crystal & symmetry & method & result & measured \\
\hline
MgZnSe2 & P-4m2 & DFT (r2SCAN) & mean atomic volume 24.4 Å³ per atom & - \\
defect chalcopyrite zinc indium telluride & - & hybrid DFT (HSE06) & theoretical E_g^dir 1.73 eV; bandgap calculated with spin–orbit coupling (SOC) 1.42 eV & smallest direct gap = 1.87 eV (reflectivity), band gap = 1.4 eV (roughly, a direct gap, at an unstated temperature, by optical absorption) \\
monoclinic Cd11Zn4AlPTe15(11-1) slab & Cm, No. 8 & DFT (r2SCAN) & surface energy 0.28 J/m^2 & - \\
monoclinic BaLaBiZnO6 & Pc, No. 7 & DFT (r2SCAN) & modulus of rigidity (G) 49 GPa; modulus of elasticity in tension 130 GPa & - \\